3R-MoSe2 (R3m): theory against experiment

### Lattice constant c
| source | value | notes |
|---|---|---|
| r²SCAN+rVV10 | 19.6 Å | calculated |
| rVV10 | 19.6 Å | calculated |
| r²SCAN+D3(BJ) | 19.45 Å | calculated |
| rev-vdW-DF2 | 19.46 Å | calculated |
| PBE+D3(BJ) | 18.98 Å | calculated |
| HSE06+D3 | 19.62 Å | calculated |
| expt. | 19.392 Å | 3R |

### Lattice constant a
| source | value | notes |
|---|---|---|
| rVV10 | 3.36 Å | calculated |
| HSE06+D3 | 3.266 Å | calculated |
| r²SCAN+rVV10 | 3.308 Å | calculated |
| PBE+D3(BJ) | 3.284 Å | calculated |
| rev-vdW-DF2 | 3.307 Å | calculated |
| r²SCAN+D3(BJ) | 3.305 Å | calculated |
| expt. | 3.292 Å | 3-layer polytype, powder |
| expt. | 3.296 Å | 3R |